Relaxed structures from a DFT study of Au on Pb's site in PbSe (Fm-3m)

They can include metastable forms and reference structures, such as a clean host or a free molecule. Learned potentials proposed many of the starting structures, and made any amorphous part.

A periodic cell (AuPb26Se27, charge +1), relaxed in r2SCAN+rVV10 with forces of up to 0.17 eV/Å left:
54
Lattice="9.2109 0 -9.2109 0 9.2109 -9.2109 9.2109 9.2109 0" pbc="T T T"
Se 9.237 9.216 -15.86
Pb 12.296 15.337 -15.351
Se 15.362 15.374 -15.379
Pb 6.14 9.214 -15.342
Se 12.301 12.267 -15.343
Se 9.191 6.168 -12.311
Se 6.13 9.208 -12.285
Se 9.198 12.25 -12.295
Pb 12.277 12.314 -12.273
Se 15.337 12.261 -12.304
Pb 15.354 15.336 -12.278
Se 12.255 15.377 -12.283
Pb 9.208 3.115 -12.228
Pb 9.224 9.213 -12.244
Se 12.216 9.209 -12.246
Pb 9.209 15.308 -12.219
Pb 6.203 3.113 -9.222
Pb 12.24 3.11 -9.205
Se 9.213 3.213 -9.214
Pb 9.218 6.087 -9.211
Se 6.116 6.166 -9.232
Se 12.288 6.167 -9.216
Se 2.588 9.215 -9.212
Pb 6.165 9.213 -9.198
Se 9.22 9.228 -9.209
Pb 12.272 9.214 -9.213
Se 15.839 9.208 -9.247
Se 6.131 12.252 -9.224
Se 12.289 12.253 -9.207
Pb 9.222 12.351 -9.206
Se 9.204 15.185 -9.222
Pb 6.212 15.308 -9.221
Pb 12.22 15.312 -9.202
Au 9.213 18.406 -9.224
Se 6.159 3.047 -6.163
Pb 9.233 3.11 -6.189
Se 6.194 9.209 -6.191
Pb 9.209 9.215 -6.153
Se 12.282 9.211 -6.16
Pb 9.235 15.314 -6.208
Pb 3.084 3.09 -6.14
Pb 6.162 6.117 -6.147
Se 3.081 6.157 -6.139
Se 9.213 6.165 -6.136
Pb 3.082 9.213 -6.146
Pb 6.161 12.309 -6.15
Se 9.221 12.255 -6.136
Pb 3.092 0.003 -3.09
Se 3.048 3.044 -3.064
Pb 6.141 3.091 -3.068
Pb 3.067 6.112 -3.061
Se 6.114 6.156 -3.102
Pb 6.142 9.213 -3.071
Se 9.187 9.21 -2.592

A periodic cell (AuPb26Se27, charge -1), relaxed in r2SCAN+rVV10:
54
Lattice="9.2109 0 -9.2109 0 9.2109 -9.2109 9.2109 9.2109 0" pbc="T T T"
Pb 15.288 12.249 -15.378
Pb 18.348 15.387 -15.432
Se 9.188 9.216 -15.263
Pb 12.181 9.204 -15.25
Se 12.282 12.297 -15.279
Se 15.354 15.35 -15.27
Pb 12.203 6.125 -12.285
Pb 9.181 9.207 -12.318
Pb 12.203 12.285 -12.283
Pb 18.353 12.27 -12.268
Pb 15.308 15.331 -12.294
Se 9.219 6.127 -12.223
Se 6.149 9.218 -12.231
Se 12.26 9.218 -12.2
Pb 15.271 9.205 -12.203
Se 9.217 12.308 -12.225
Se 15.355 12.298 -12.213
Se 12.307 15.362 -12.226
Au 1.052 9.238 -10.194
Pb 12.199 3.064 -9.228
Pb 9.162 6.045 -9.232
Pb 15.353 6.17 -9.215
Pb 6.256 9.203 -9.226
Pb 12.339 9.206 -9.179
Se 15.33 9.214 -9.157
Pb 15.353 12.238 -9.213
Pb 9.169 12.367 -9.229
Se 9.229 15.336 -9.151
Pb 12.185 15.359 -9.227
Se 9.232 3.077 -9.149
Se 6.152 6.132 -9.146
Se 12.311 6.12 -9.145
Se 9.19 9.208 -9.145
Se 6.155 12.296 -9.144
Se 12.313 12.311 -9.144
Se 3.18 9.218 -8.977
Pb 9.14 3.024 -6.216
Pb 12.209 6.118 -6.17
Pb 6.078 6.16 -6.166
Pb 9.221 9.207 -6.225
Pb 15.398 9.202 -6.213
Pb 12.214 12.293 -6.168
Se 6.142 3.082 -6.061
Se 3.073 6.133 -6.065
Se 9.215 6.129 -6.068
Se 6.121 9.217 -6.057
Se 12.279 9.217 -6.109
Se 9.213 12.302 -6.07
Pb 12.358 9.204 -3.162
Pb 6.096 3.085 -3.082
Pb 9.139 6.149 -3.053
Se 9.041 9.216 -3.104
Se 3.096 3.074 -3.015
Se 6.143 6.136 -3

A periodic cell (AuPb26Se27, atomic moments summing to 0.7 μB), relaxed in r2SCAN+rVV10:
54
Lattice="9.2109 0 -9.2109 0 9.2109 -9.2109 9.2109 9.2109 0" pbc="T T T"
Se 9.226 9.211 -15.745
Pb 6.175 9.212 -15.374
Se 12.289 12.275 -15.353
Pb 12.293 15.341 -15.35
Se 15.353 15.366 -15.375
Pb 6.149 6.129 -12.278
Pb 12.279 6.134 -12.265
Se 9.194 6.151 -12.313
Pb 3.059 9.213 -12.259
Se 6.134 9.21 -12.289
Pb 9.208 9.212 -12.265
Se 12.231 9.21 -12.256
Pb 6.152 12.296 -12.274
Se 9.197 12.269 -12.308
Pb 12.275 12.294 -12.266
Se 15.335 12.271 -12.302
Se 12.263 15.366 -12.288
Pb 9.214 3.078 -12.217
Pb 9.213 15.343 -12.222
Pb 6.213 3.078 -9.214
Pb 12.238 3.078 -9.202
Se 9.211 3.204 -9.217
Pb 9.222 6.096 -9.21
Se 6.116 6.152 -9.232
Se 12.29 6.152 -9.216
Se 2.713 9.212 -9.207
Pb 6.142 9.213 -9.225
Se 9.213 9.209 -9.214
Pb 12.306 9.215 -9.2
Se 15.705 9.207 -9.238
Se 6.121 12.268 -9.229
Pb 9.225 12.326 -9.202
Se 12.295 12.269 -9.212
Se 9.203 15.217 -9.224
Pb 6.207 15.343 -9.215
Pb 12.229 15.349 -9.202
Se 6.144 3.053 -6.158
Pb 9.23 3.074 -6.193
Pb 3.066 9.213 -6.151
Se 6.178 9.21 -6.191
Se 12.276 9.211 -6.161
Pb 6.167 12.293 -6.152
Pb 9.229 15.352 -6.201
Pb 3.082 3.086 -6.138
Se 3.073 6.147 -6.146
Pb 6.167 6.133 -6.148
Se 9.213 6.149 -6.136
Pb 9.23 9.215 -6.131
Se 9.217 12.27 -6.131
Se 3.057 3.054 -3.073
Se 6.122 6.144 -3.093
Pb 6.155 9.211 -3.06
Se 9.186 9.207 -2.712
Au 9.212 9.212 -0.015

A periodic cell (AuPb26Se27, charge +1), relaxed in r2SCAN+rVV10 with forces of up to 0.12 eV/Å left:
54
Lattice="9.2109 0 -9.2109 0 9.2109 -9.2109 9.2109 9.2109 0" pbc="T T T"
Se 9.217 9.188 -15.413
Se 12.271 12.261 -15.389
Se 15.36 15.333 -15.424
Pb 15.405 18.411 -15.412
Pb 9.297 12.276 -15.326
Pb 12.359 15.331 -15.3
Pb 9.154 9.226 -12.402
Pb 6.182 6.103 -12.268
Se 9.17 6.136 -12.292
Se 6.11 9.178 -12.334
Se 12.235 9.181 -12.301
Se 15.312 12.242 -12.344
Pb 6.192 12.288 -12.259
Se 9.17 12.259 -12.315
Se 12.232 15.335 -12.296
Pb 12.333 12.272 -12.237
Pb 9.251 15.377 -12.239
Se 6.152 6.133 -9.274
Pb 6.042 9.218 -9.298
Se 15.322 9.184 -9.274
Se 9.16 9.28 -9.272
Se 6.132 12.248 -9.275
Se 9.213 2.449 -9.238
Pb 6.269 3.015 -9.181
Pb 3.147 6.134 -9.171
Se 12.238 6.134 -9.235
Pb 9.265 6.357 -9.18
Au 0.093 9.137 -9.159
Se 3.004 9.177 -9.231
Pb 12.388 9.217 -9.175
Se 12.258 12.24 -9.24
Pb 3.119 12.273 -9.156
Pb 9.292 12.264 -9.158
Pb 6.214 15.368 -9.197
Se 9.209 15.813 -9.241
Se 6.141 3.035 -6.211
Se 3.066 6.134 -6.177
Se 9.213 6.14 -6.212
Se 6.15 9.18 -6.208
Se 12.279 9.193 -6.174
Se 9.211 12.251 -6.192
Pb 3.16 3.084 -6.083
Pb 0.072 6.145 -6.089
Pb 6.209 6.125 -6.125
Pb 3.132 9.209 -6.111
Pb 9.278 9.223 -6.07
Pb 6.216 12.271 -6.113
Se 3.024 3.032 -3.096
Se 6.107 6.122 -3.131
Pb 6.116 9.199 -3.126
Se 9.174 9.194 -3.144
Pb 12.241 9.199 -3.054
Pb 0.054 3.017 -2.972
Pb 3.114 6.122 -3.037

A periodic cell (AuPb26Se27, atomic moments summing to 0.7 μB), relaxed in r2SCAN+rVV10:
54
Lattice="9.2109 0 -9.2109 0 9.2109 -9.2109 9.2109 9.2109 0" pbc="T T T"
Pb 12.303 12.276 -18.363
Pb 15.424 15.405 -18.39
Pb 6.203 9.221 -15.383
Se 9.193 9.211 -15.356
Se 12.255 12.286 -15.38
Se 15.332 15.348 -15.409
Pb 9.27 6.178 -15.304
Pb 12.32 9.227 -15.316
Pb 9.279 12.268 -15.346
Pb 12.338 15.365 -15.3
Pb 9.175 9.238 -12.37
Se 9.16 6.142 -12.295
Se 6.087 9.209 -12.329
Se 12.236 9.207 -12.308
Pb 15.348 9.221 -12.288
Se 9.159 12.289 -12.32
Se 15.299 12.276 -12.332
Se 12.223 15.349 -12.3
Pb 9.251 3.018 -12.178
Pb 6.176 6.143 -12.249
Pb 12.315 6.157 -12.23
Pb 3.037 9.221 -12.227
Pb 6.185 12.297 -12.245
Pb 12.317 12.283 -12.227
Pb 9.245 15.399 -12.228
Se 6.136 6.14 -9.263
Pb 6.065 9.233 -9.254
Se 15.27 9.209 -9.261
Se 9.159 9.292 -9.256
Se 6.112 12.283 -9.263
Se 9.202 2.461 -9.238
Pb 6.266 3.011 -9.177
Pb 3.132 6.166 -9.159
Se 12.219 6.155 -9.237
Pb 9.256 6.369 -9.174
Au 0.113 9.128 -9.161
Se 3.059 9.206 -9.224
Pb 12.358 9.235 -9.157
Pb 9.274 12.292 -9.159
Se 12.238 12.278 -9.237
Se 9.192 15.791 -9.246
Se 6.117 3.067 -6.198
Se 3.043 6.147 -6.171
Se 9.185 6.154 -6.214
Se 6.11 9.207 -6.182
Se 12.269 9.214 -6.154
Se 9.188 12.285 -6.194
Pb 3.133 3.087 -6.085
Pb 6.199 6.158 -6.112
Pb 9.272 9.24 -6.074
Pb 6.204 12.283 -6.107
Se 9.155 9.21 -3.158
Se 3.015 3.066 -3.094
Se 6.092 6.14 -3.119

A periodic cell (AuPb26Se27, charge -1), relaxed in r2SCAN+rVV10:
54
Lattice="9.2109 0 -9.2109 0 9.2109 -9.2109 9.2109 9.2109 0" pbc="T T T"
Pb 12.317 12.31 -18.385
Pb 15.427 15.411 -18.388
Pb 9.216 6.205 -15.382
Pb 6.209 9.213 -15.397
Pb 9.223 12.24 -15.364
Se 12.251 12.293 -15.365
Se 9.179 9.203 -15.316
Pb 12.237 9.231 -15.344
Se 15.305 15.335 -15.349
Pb 9.216 3.105 -12.277
Se 9.186 6.129 -12.299
Pb 12.299 6.156 -12.25
Pb 3.083 9.219 -12.274
Se 6.119 9.211 -12.295
Pb 9.205 9.223 -12.345
Se 12.27 9.211 -12.3
Pb 6.163 12.298 -12.26
Se 9.191 12.29 -12.299
Pb 12.294 12.284 -12.252
Se 15.324 12.294 -12.286
Se 12.255 15.345 -12.299
Pb 6.165 6.154 -12.247
Pb 15.349 9.232 -12.232
Pb 9.228 15.367 -12.202
Pb 6.183 3.03 -9.185
Se 9.151 3.065 -9.186
Se 6.096 6.115 -9.212
Se 12.254 6.125 -9.22
Pb 3.034 6.16 -9.187
Pb 9.228 6.162 -9.192
Se 3.086 9.179 -9.157
Pb 6.185 9.217 -9.238
Se 9.141 9.151 -9.169
Pb 12.341 9.218 -9.195
Se 15.291 9.208 -9.206
Se 6.111 12.295 -9.212
Se 12.261 12.286 -9.229
Pb 9.229 12.355 -9.191
Se 9.185 15.292 -9.219
Pb 9.25 9.227 -6.187
Pb 3.089 3.084 -6.118
Se 6.095 3.077 -6.138
Se 3.038 6.128 -6.14
Se 9.178 6.11 -6.139
Pb 6.173 6.17 -6.127
Pb 12.281 6.155 -6.127
Se 6.082 9.207 -6.121
Se 12.271 9.209 -6.143
Pb 6.164 12.27 -6.118
Se 9.174 12.299 -6.148
Se 3.057 3.085 -3.101
Se 6.109 6.134 -3.074
Se 9.13 9.172 -3.112
Au 0.808 0.763 -0.834

A periodic cell (AuPb26Se27, charge -1), relaxed in r2SCAN+rVV10 with forces of up to 0.15 eV/Å left:
54
Lattice="9.2109 0 -9.2109 0 9.2109 -9.2109 9.2109 9.2109 0" pbc="T T T"
Se 9.233 9.206 -15.305
Se 12.328 12.273 -15.29
Se 15.392 15.33 -15.271
Pb 15.347 18.377 -15.308
Pb 9.185 9.182 -12.353
Pb 3.105 9.17 -12.263
Pb 12.215 12.248 -12.317
Pb 18.366 12.227 -12.281
Pb 15.32 15.308 -12.303
Se 9.273 6.114 -12.241
Se 6.224 9.196 -12.191
Se 12.323 9.202 -12.241
Se 9.271 12.298 -12.218
Se 15.4 12.267 -12.22
Se 12.353 15.33 -12.232
Pb 12.16 3.01 -9.255
Pb 9.142 6.073 -9.269
Pb 9.155 12.376 -9.253
Pb 12.163 15.374 -9.259
Se 9.246 3.128 -9.163
Se 12.313 6.127 -9.163
Pb 15.295 6.126 -9.246
Se 3.115 9.205 -9.179
Pb 6.049 9.182 -9.223
Pb 12.168 9.195 -9.208
Se 9.252 9.273 -9.153
Pb 15.335 12.222 -9.249
Se 12.34 12.289 -9.158
Se 9.239 15.438 -9.171
Se 6.172 6.111 -9.143
Se 6.197 12.294 -9.144
Se 15.305 9.195 -9.003
Pb 9.149 3.017 -6.248
Pb 6.083 6.108 -6.195
Pb 12.213 6.114 -6.198
Pb 2.962 9.179 -6.243
Pb 9.2 9.194 -6.242
Pb 6.09 12.245 -6.193
Pb 12.211 12.248 -6.196
Pb 9.146 15.367 -6.244
Se 6.182 3.066 -6.066
Se 3.112 6.133 -6.088
Se 9.251 6.131 -6.099
Se 6.18 9.2 -6.089
Se 12.335 9.205 -6.075
Se 9.256 12.288 -6.071
Pb 6.041 9.192 -3.157
Pb 6.103 3.051 -3.094
Pb 3.002 6.11 -3.114
Pb 9.159 6.128 -3.114
Se 9.412 9.2 -3.11
Se 3.136 3.069 -3.02
Se 6.177 6.125 -3.022
Au 8.236 8.91 -0.967

A periodic cell (AuPb63Se64, charge -1), relaxed in r2SCAN+rVV10:
128
Lattice="-12.2813 0 12.2813 0 12.2813 12.2813 -12.2813 12.2813 0" pbc="T T T"
Se -3.113 3.065 3.038
Se -6.183 6.136 3.036
Pb -3.107 6.13 3.026
Se -9.251 9.196 3.048
Se -12.321 12.274 3.062
Pb -9.32 12.274 3.122
Pb -12.322 12.274 6.025
Se -6.179 3.065 6.104
Pb -3.099 3.066 6.097
Se -9.252 6.137 6.108
Pb -6.176 6.137 6.095
Se -3.115 6.135 6.105
Pb -0.045 6.131 6.092
Se -12.322 9.198 6.111
Pb -9.262 9.206 6.112
Se -6.183 9.204 6.108
Pb -3.104 9.213 6.109
Se -15.395 12.274 6.104
Pb -6.175 12.274 6.102
Pb -9.262 15.343 6.112
Se -12.322 15.352 6.111
Se -9.251 12.275 6.183
Se -9.241 3.054 9.168
Pb -6.17 3.078 9.176
Se -12.326 6.123 9.172
Pb -9.256 6.126 9.176
Se -6.185 6.136 9.174
Pb -3.103 6.139 9.178
Se -15.393 9.202 9.174
Pb -12.323 9.2 9.174
Se -9.256 9.193 9.184
Pb -6.189 9.205 9.183
Se -3.121 9.197 9.177
Pb -0.041 9.226 9.196
Se -18.429 12.275 9.176
Pb -15.343 12.274 9.157
Se -12.334 12.274 9.208
Pb -9.268 12.274 9.198
Se -6.248 12.274 9.182
Pb -3.191 12.274 9.244
Se -15.392 15.347 9.174
Pb -12.322 15.349 9.174
Pb -6.189 15.343 9.182
Se -9.256 15.358 9.184
Se -12.326 18.427 9.172
Pb -9.256 18.423 9.176
Pb -9.278 3.041 12.244
Se -12.322 3.069 12.245
Se -15.399 6.128 12.247
Pb -12.319 6.051 12.238
Se -9.248 6.122 12.249
Pb -6.171 6.137 12.246
Se -18.461 9.204 12.245
Pb -15.367 9.185 12.244
Pb -9.253 9.2 12.244
Se -6.179 9.198 12.247
Pb -3.053 9.255 12.242
Pb -18.345 12.274 12.23
Pb -12.288 12.275 12.22
Pb -6.094 12.275 12.249
Se -3.131 12.274 12.249
Se -18.459 15.346 12.245
Pb -9.252 15.349 12.244
Pb -3.051 15.293 12.243
Pb -15.366 15.363 12.243
Se -6.178 15.352 12.246
Se -15.398 18.422 12.247
Se -9.248 18.428 12.249
Pb -6.171 18.413 12.246
Pb -12.318 18.498 12.238
Se -12.324 21.478 12.245
Pb -9.28 21.509 12.244
Se -12.322 9.211 12.251
Se -15.392 12.275 12.251
Se -9.272 12.274 12.267
Se -12.321 15.338 12.251
Se -21.441 12.275 12.46
Pb -12.321 3.011 15.25
Se -12.324 6.129 15.323
Pb -9.259 6.127 15.306
Pb -18.469 9.214 15.304
Se -15.396 9.203 15.322
Pb -12.324 9.186 15.288
Se -9.25 9.204 15.318
Pb -6.177 9.199 15.3
Se -18.466 12.275 15.326
Pb -15.4 12.274 15.329
Se -12.319 12.274 15.327
Pb -9.229 12.275 15.272
Se -6.173 12.274 15.325
Pb -3.051 12.274 15.256
Pb -18.469 15.333 15.305
Se -15.395 15.346 15.322
Se -9.25 15.346 15.317
Pb -6.177 15.349 15.301
Se -21.532 15.354 15.33
Pb -12.323 15.361 15.288
Se -18.464 18.413 15.318
Pb -15.389 18.417 15.307
Se -12.324 18.42 15.323
Pb -9.258 18.422 15.306
Se -15.395 21.484 15.319
Pb -12.322 21.536 15.25
Pb -12.302 12.274 18.277
Pb -6.137 12.275 18.347
Se -12.32 9.205 18.392
Pb -9.255 9.189 18.373
Se -15.396 12.274 18.398
Se -9.244 12.275 18.361
Se -18.464 15.345 18.389
Pb -15.385 15.335 18.39
Se -12.32 15.345 18.391
Pb -9.254 15.36 18.373
Se -21.533 18.413 18.39
Pb -18.457 18.411 18.377
Se -15.396 18.414 18.386
Pb -12.326 18.419 18.373
Se -18.461 21.485 18.386
Pb -15.38 21.481 18.378
Pb -9.115 12.274 21.324
Se -12.524 12.275 21.379
Pb -12.322 15.324 21.476
Se -15.402 15.353 21.458
Se -18.466 18.414 21.455
Pb -15.385 18.408 21.46
Se -21.523 21.498 21.45
Pb -18.452 21.471 21.458
Au -11.219 12.283 23.439

A periodic cell (AuPb26Se27, charge -1), relaxed in r2SCAN+rVV10:
54
Lattice="9.2109 0 -9.2109 0 9.2109 -9.2109 9.2109 9.2109 0" pbc="T T T"
Pb 12.316 12.304 -18.398
Pb 9.207 6.195 -15.402
Pb 9.217 12.244 -15.376
Se 12.256 12.298 -15.363
Se 15.318 15.34 -15.351
Se 9.186 9.208 -15.324
Pb 12.236 9.229 -15.342
Pb 9.2 9.219 -12.35
Pb 9.209 3.095 -12.292
Se 9.188 6.124 -12.298
Pb 6.151 6.15 -12.262
Pb 12.283 6.155 -12.271
Se 6.121 9.213 -12.3
Se 12.27 9.214 -12.299
Pb 6.16 12.297 -12.273
Se 9.193 12.29 -12.307
Pb 12.281 12.28 -12.265
Se 15.324 12.296 -12.29
Se 12.261 15.343 -12.294
Pb 15.336 9.229 -12.242
Pb 9.217 15.363 -12.23
Pb 6.182 3.03 -9.197
Se 9.171 3.036 -9.195
Se 6.108 6.115 -9.214
Pb 9.215 6.137 -9.215
Se 12.261 6.121 -9.219
Se 9.15 9.137 -9.177
Pb 6.194 9.211 -9.248
Pb 12.338 9.216 -9.204
Se 15.299 9.207 -9.211
Se 6.123 12.296 -9.215
Pb 9.226 12.344 -9.209
Se 12.269 12.288 -9.228
Se 9.193 15.291 -9.221
Pb 6.204 15.402 -9.197
Pb 12.241 15.37 -9.205
Se 3.098 9.183 -9.148
Pb 6.201 0.003 -6.197
Pb 9.247 9.223 -6.205
Se 9.18 12.3 -6.155
Pb 3.083 3.083 -6.136
Se 6.106 3.081 -6.14
Se 3.045 6.134 -6.146
Se 9.185 6.114 -6.143
Pb 6.161 6.169 -6.147
Pb 12.269 6.154 -6.143
Se 6.087 9.211 -6.121
Se 12.274 9.211 -6.146
Pb 6.157 12.266 -6.135
Pb 3.078 -0.001 -3.078
Se 3.066 3.088 -3.098
Se 6.114 6.135 -3.075
Se 9.119 9.175 -3.125
Au 0.833 0.703 -0.861

A periodic cell (AuPb63Se64, charge -1), relaxed in r2SCAN+rVV10:
128
Lattice="-12.2813 0 12.2813 0 12.2813 12.2813 -12.2813 12.2813 0" pbc="T T T"
Pb -12.267 9.272 3.02
Pb -15.281 12.284 3.016
Pb -6.121 3.069 3.065
Se -3.059 3.069 3.076
Pb -9.202 6.149 3.064
Se -6.129 6.141 3.076
Se -9.201 9.208 3.08
Se -12.277 12.279 3.095
Pb -9.261 12.288 3.077
Pb -12.266 15.29 3.054
Pb -9.195 3.078 6.143
Se -6.125 3.075 6.141
Se -9.198 6.147 6.142
Pb -6.124 6.149 6.142
Se -3.06 6.141 6.147
Pb -12.271 6.155 6.128
Pb -15.336 9.217 6.144
Se -12.272 9.21 6.14
Pb -9.203 9.225 6.142
Se -6.131 9.214 6.148
Pb -18.398 12.283 6.13
Se -15.347 12.282 6.142
Pb -12.28 12.285 6.061
Pb -9.204 15.349 6.149
Pb -15.328 15.351 6.142
Se -9.203 12.284 6.163
Se -12.268 15.353 6.15
Pb -12.271 3.083 9.201
Se -9.19 3.079 9.202
Pb -15.336 6.142 9.224
Se -12.269 6.131 9.209
Pb -9.196 6.143 9.213
Se -6.126 6.146 9.215
Pb -18.408 9.214 9.224
Se -15.346 9.206 9.212
Pb -12.271 9.226 9.206
Se -9.199 9.212 9.215
Pb -6.124 9.224 9.223
Se -3.063 9.208 9.219
Pb -21.472 12.281 9.206
Se -18.415 12.284 9.208
Pb -15.322 12.281 9.208
Se -12.275 12.273 9.235
Pb -9.208 12.283 9.22
Se -6.152 12.284 9.216
Pb -12.27 15.35 9.215
Pb -6.128 15.348 9.224
Pb -18.406 15.359 9.213
Se -15.339 15.352 9.213
Se -9.198 15.355 9.214
Pb -15.328 18.429 9.222
Se -12.27 18.411 9.211
Pb -9.204 18.423 9.223
Pb -3.063 12.286 9.277
Pb -12.268 21.509 9.271
Au -11.442 0.726 11.447
Se -12.302 3.062 12.314
Pb -18.405 6.141 12.29
Se -15.342 6.125 12.288
Se -9.191 6.134 12.285
Pb -12.256 6.152 12.277
Se -18.418 9.21 12.287
Pb -15.341 9.201 12.29
Se -12.271 9.188 12.283
Pb -9.188 9.226 12.289
Se -6.125 9.21 12.288
Pb -18.361 12.293 12.266
Se -15.366 12.278 12.297
Pb -12.253 12.28 12.264
Se -9.223 12.277 12.285
Pb -6.047 12.282 12.294
Se -3.084 12.279 12.288
Se -12.269 15.319 12.286
Pb -3.035 15.288 12.286
Pb -21.462 15.362 12.292
Se -18.407 15.357 12.284
Pb -15.318 15.361 12.289
Pb -9.194 15.352 12.288
Se -6.134 15.352 12.284
Pb -18.391 18.438 12.289
Se -15.343 18.429 12.288
Se -9.194 18.413 12.286
Pb -12.266 18.496 12.281
Se -12.275 21.465 12.286
Pb -9.25 21.51 12.287
Pb -15.281 21.553 12.287
Se -21.46 12.239 12.357
Pb -9.191 12.281 15.337
Pb -12.268 15.363 15.338
Pb -15.332 6.136 15.351
Se -12.27 6.127 15.36
Pb -18.416 9.223 15.352
Se -15.346 9.203 15.364
Pb -12.271 9.201 15.36
Se -9.195 9.209 15.361
Se -18.429 12.283 15.357
Pb -15.352 12.281 15.366
Se -12.285 12.281 15.376
Se -6.129 12.282 15.358
Pb -18.405 15.346 15.357
Se -21.479 15.356 15.356
Se -15.341 15.358 15.36
Se -9.196 15.352 15.353
Pb -21.485 18.426 15.356
Se -18.409 18.424 15.358
Pb -15.333 18.426 15.353
Se -12.27 18.429 15.359
Pb -18.406 21.499 15.353
Se -15.339 21.493 15.357
Pb -15.333 9.222 18.436
Se -12.27 9.211 18.433
Pb -18.412 12.283 18.427
Se -15.344 12.283 18.443
Pb -12.25 12.291 18.372
Se -9.196 12.286 18.426
Pb -15.336 15.346 18.427
Se -18.409 15.354 18.427
Se -12.267 15.355 18.424
Pb -24.552 18.424 18.424
Se -21.48 18.424 18.428
Pb -18.406 18.427 18.425
Se -15.341 18.424 18.428
Pb -21.487 21.497 18.427
Se -18.411 21.494 18.427
Se -12.349 12.237 21.469
Se -15.339 15.353 21.497
Se -18.411 18.424 21.497
Se -21.483 21.497 21.499

A periodic cell (AuPb63Se64, charge -1), relaxed in r2SCAN+rVV10:
128
Lattice="-12.2813 0 12.2813 0 12.2813 12.2813 -12.2813 12.2813 0" pbc="T T T"
Pb -0.056 3.01 2.964
Se -3.114 3.072 3.041
Se -6.187 6.136 3.027
Pb -3.117 6.126 3.012
Se -9.255 9.208 3.024
Pb -6.199 9.205 3.005
Se -12.332 12.275 3.048
Pb -9.321 12.276 2.958
Pb -15.343 12.272 3.108
Pb -12.339 12.274 6.007
Pb -6.237 12.275 6.043
Se -6.181 3.064 6.099
Pb -3.116 3.066 6.1
Se -9.252 6.135 6.093
Pb -6.198 6.131 6.082
Se -3.115 6.134 6.103
Se -12.323 9.201 6.097
Pb -9.274 9.204 6.081
Se -6.184 9.206 6.095
Pb -3.119 9.192 6.08
Se -9.246 12.278 6.083
Se -12.322 15.349 6.101
Pb -9.27 15.348 6.083
Se -15.382 12.275 6.181
Pb -3.255 12.278 9.024
Pb -9.308 12.275 9.137
Se -9.238 3.072 9.165
Pb -6.18 3.066 9.163
Se -12.314 6.121 9.161
Pb -9.267 6.126 9.162
Se -6.175 6.133 9.164
Pb -3.115 6.143 9.164
Se -15.388 9.187 9.172
Pb -12.329 9.198 9.155
Se -9.251 9.205 9.163
Pb -6.199 9.192 9.161
Se -3.121 9.21 9.158
Pb -0.05 9.22 9.173
Pb -21.454 12.272 9.217
Se -18.38 12.275 9.179
Pb -15.384 12.276 9.178
Se -12.292 12.276 9.197
Se -6.206 12.276 9.173
Pb -12.326 15.341 9.159
Se -9.247 15.348 9.165
Se -15.385 15.356 9.175
Pb -6.197 15.356 9.166
Se -12.314 18.427 9.161
Pb -9.264 18.421 9.164
Au -1.155 12.214 11.125
Pb -9.316 3.009 12.224
Se -12.323 3.067 12.238
Pb -12.336 6.041 12.225
Se -15.399 6.121 12.245
Se -9.245 6.129 12.236
Pb -6.205 6.128 12.23
Se -18.463 9.202 12.237
Pb -15.406 9.199 12.232
Se -12.323 9.218 12.238
Pb -9.291 9.185 12.226
Se -6.187 9.206 12.236
Pb -3.106 9.22 12.23
Se -21.514 12.275 12.228
Pb -18.555 12.273 12.222
Pb -12.367 12.271 12.194
Se -9.247 12.278 12.226
Pb -6.306 12.268 12.22
Se -18.459 15.349 12.238
Pb -15.402 15.342 12.235
Se -12.317 15.333 12.244
Se -6.179 15.342 12.238
Pb -3.091 15.306 12.234
Pb -9.286 15.364 12.229
Se -15.4 18.427 12.246
Se -9.245 18.422 12.236
Pb -6.203 18.412 12.23
Pb -12.338 18.499 12.223
Se -12.331 21.486 12.229
Pb -9.324 21.54 12.221
Se -15.364 12.276 12.268
Se -3.194 12.271 12.459
Pb -12.339 21.54 15.237
Se -12.325 6.129 15.316
Pb -9.271 6.131 15.291
Se -15.398 9.205 15.31
Pb -12.335 9.185 15.27
Se -9.255 9.208 15.306
Pb -6.193 9.216 15.291
Se -18.477 12.278 15.315
Pb -15.423 12.276 15.252
Se -12.335 12.278 15.314
Pb -9.262 12.278 15.299
Se -6.185 12.278 15.319
Se -21.534 15.347 15.308
Pb -18.478 15.347 15.291
Se -15.395 15.349 15.314
Se -9.253 15.348 15.307
Pb -6.19 15.336 15.289
Pb -12.332 15.364 15.275
Se -18.468 18.419 15.309
Pb -15.396 18.422 15.296
Se -12.325 18.422 15.316
Pb -9.273 18.423 15.288
Se -15.398 21.48 15.319
Pb -12.34 12.268 18.255
Pb -12.331 6.128 18.355
Se -12.325 9.206 18.374
Pb -9.27 9.215 18.367
Se -15.387 12.276 18.354
Se -9.242 12.278 18.376
Pb -6.205 12.275 18.356
Se -18.463 15.347 18.378
Se -12.323 15.341 18.382
Pb -9.272 15.336 18.371
Pb -15.395 15.356 18.364
Se -21.532 18.419 18.374
Pb -18.478 18.417 18.364
Se -15.395 18.416 18.385
Pb -12.331 18.412 18.358
Se -18.463 21.488 18.378
Pb -15.396 21.482 18.38
Se -12.102 12.271 21.368
Se -15.395 15.327 21.446
Se -18.456 18.416 21.446
Pb -15.394 18.406 21.448
Se -21.523 21.48 21.444
Pb -18.462 21.482 21.446
Pb -12.326 15.305 21.47
